Simulation summary

zircon-type ScPO4 / HSEsol (remark: the highest polar mode's) / TO phonon frequency at Γ 1108 1/cm
SrFe12O19 (P63/mmc) / r2SCAN+U (remark: with HSE06's ε∞) / top Γ-point phonon frequency ν_max with the long-range dipole-dipole (LO-TO) correction 730 1/cm
B3 BeTe / SCAN / bulk modulus B0 59 GPa [lab value: bulk modulus 66.8 GPa (zinc blende (B3), powder, 300 K)]
tetragonal CsAuBr3 perovskite (I4/mmm) / r2SCAN0 / heat of formation -1.1 eV per atom
Ti5Ge3 (P63/mcm) / PBE0 / net spin moment 0.0 μB/atom
rhombohedral SbI3 (R-3) / RPBE (remark: it relaxed far from the starting structure) / theoretical VBM–CBM gap 2.6 eV [lab value: band gap 2.3 eV]
CdI2-type TiCl2 / HSE06+D3 (remark: it relaxed far from the starting structure) / Ti spin moment 1.49 μB
orthorhombic CsGdCdSe3 (Cmcm) / r2SCAN / lattice constant a 4.314 Å / lattice parameter b 16.110 Å / lattice parameter c 11.242 Å [lab value: a = 4.278, b = 15.832, c = 11.155 Å (153 K, diffraction, on the paper's own axes)]
B20 FeGe (P2_13) / RPBE / Fe spin moment 1.23 μB [lab value: ordered moment 1 μB (cubic B20, for Fe, quoted from earlier work)]
Ir / r2SCAN / volume 14 Å³ per atom [lab value: volume 14.15 Å³/atom (diffraction)]
B2 ErAu / RPBE / lattice constant a 3.605 Å [lab value: a = 3.535 Å (CsCl type, 298 K)]
rutile PbO2 / r2SCAN / volume 14 Å³ per atom [lab value: volume 13.88 Å³/atom (diffraction)]